compound & symmetry & method & computed band gap [eV] & experiment \\
\hline
SnMgSrO$_4$ & Pmc2$_1$ & HSE06 hybrid DFT & 4.4 & - \\
Bi$_2$Sr$_5$O$_2$ & P4/mmm & HSE06 hybrid DFT & 1.2 & - \\
TiSrO$_3$ & Ima2 & r2SCAN meta-GGA & 2.4 & TiSrO3 (cubic perovskite, Pm-3m): band gap 3.2 eV \\
SrCaO$_4$ & C2/m & HSE06 hybrid DFT & 4.9 & - \\
Sc$_5$La$_3$O$_{12}$ & Ia$\bar{3}$d & HSE06 hybrid DFT & 5.2 & - \\
Ca$_3$P$_2$O$_8$ & R$\bar{3}$m & HSE06 hybrid DFT & 7.5 & - \\
Mn5FeAs4 & P-4m2 & r2SCAN meta-GGA & 0.0 & - \\
spinel Sc$_2$MgS$_4$ & - & HSE06 hybrid DFT & 2.6 & band gap 3.0 eV (powder, 300 K, optical) \\
Sn$_3$AgPt$_2$Zr$_2$Sc & Imm2 & HSEsol & 0.7 & - \\
PbCa$_3$S$_4$ & I4/mmm & DD-RSH-CAM with spin-orbit coupling & 1.6 & - \\
SnSiS$_4$ & C2/m & r2SCAN+rVV10 & 1.3 & - \\
HgBe5I12 & C2 & DD-RSH-CAM with spin-orbit coupling & 4.4 & - \\
AlIrSi$_6$ & R$\bar{3}$m & HSE06 hybrid DFT & 0.0 & - \\
β-RuP$_4$ & - & HSE06 hybrid DFT & 1.9 & band gap 0.64 eV (h, triclinic, powder, 400 to 550 K, thermal gap, twice the resistivity activation energy, resistivity vs temperature) \\
In$_4$CdHgSe$_8$ & F$\bar{4}$3m & r2SCAN meta-GGA & 0.2 & - \\
SnNi$_4$Mg$_2$Sb & P4/mmm & DFT (PBEsol) & 0.0 & - \\
Be2SnGeP4 & I-4 & r2SCAN meta-GGA & 1.2 & - \\
AlKO$_2$ & Pna2$_1$ & HSE06 hybrid DFT & 5.8 & - \\
V$_2$CaO$_6$ & C2/m & DD-r2SCANH & 4.8 & - \\
MgZr2N3 & Pnma & r2SCAN meta-GGA & 0.0 & - \\
Re$_3$V$_5$Hf$_2$Lu$_6$B$_{32}$ & Pm & HSE06 hybrid DFT & 0.0 & - \\
GdAl(BO3)2 & Ibam & HSE06 hybrid DFT & 6.3 & - \\